Calculated properties

Within optB88-vdW, a neutral Ta vacancy (site 2 of 2) in HfTa4C5 in C2/m (30-atom cell, from the pure elements) (remark: doubtful: it includes the strain energy of another functional's geometry) is found to have a defect formation energy of 4.34 eV.
Within PBE+D3(BJ), TaW₃S₄Se₄ in P3m1 is found to have a lattice constant a of 3.253 angstrom and a c lattice constant of 24.80 angstrom.
Within r2SCAN+rVV10, Ti₂CSn MAX phase is found to have a mean density of states in a window of roughly ±0.4 eV centred on EF of 0.473 states/eV per atom.
Experimentally, undoped YTaO4 (P2/c) has a band gap of 5.1 eV (powder, absorption edge and luminescence excitation). La substituting for Y (LaY) in M'-YTaO₄ (1 of 4 replaced) was studied in PBE0@PBE, where its computed largest spacing between adjacent energy levels near the Fermi level equals 6.611 eV and its computed energy of the lowest unoccupied state relative to the highest occupied state equals 6.611 eV.
As substituting for Si (AsSi) in ThCo₂Si₂ in I4/mmm (1 of 10 replaced) was studied in PBEsol, where its lattice constant a equals 4.000 angstrom, its c lattice constant equals 9.578 angstrom, its average distance from the dopant site to its 5 nearest neighbors equals 2.396 angstrom and its ΔV_atom/V_atom equals 0.539 %.
Within PET-OMat-S (machine-learned potential), CoPtNi in Imm2 is found to have a G_Hill of 92.21 GPa, an E_Hill of 234.6 GPa, a Poisson's ratio νH in the Hill approximation of 0.272, a vL (polycrystal) of 4.624 km/s, a polycrystalline transverse sound velocity of 2.587 km/s and a Debye temperature (elastic) of 368.8 K.
a HfPtSi₂(1 0 0) slab in Pmn2₁ (8.2 Å slab) was studied in PET-OMAD-S (machine-learned potential), where its surface energy equals 1.35 J/m2.
a Ti₂Co₃Al₃(112̄0) slab in R3m (6.9 Å slab) was studied in PBEsol, where its average nearest-neighbor distance ⟨dNN⟩ equals 2.461 angstrom, its height difference between the highest and lowest nuclei in the film equals 5.809 angstrom and its minimum distance between any two atoms equals 2.220 angstrom.
Sb substituting for S (SbS) (site 1 of 3) in CdBe₃S₃Se in P3m1 (1 of 12 replaced) was studied in PBEsol, where its substitution energy E_sub equals 3.12 eV.
Within PBE+D3(BJ), a sheet of InGaS2 in P-3m1 (4 layers) is found to have an electron affinity (EA) of 4.47 eV.
Within r2SCAN+D3(BJ), a sheet of monoclinic As2Se3 in P21/c (2 layers) is found to have an ionisation energy of 5.61 eV.
Within MACE-MPA-0+D3(BJ) (machine-learned potential), Mo₃S₄Te₂ in Cm is found to have a G_Hill of 38.31 GPa, an E_Hill of 96.01 GPa and a Poisson's ratio νH in the Hill approximation of 0.253.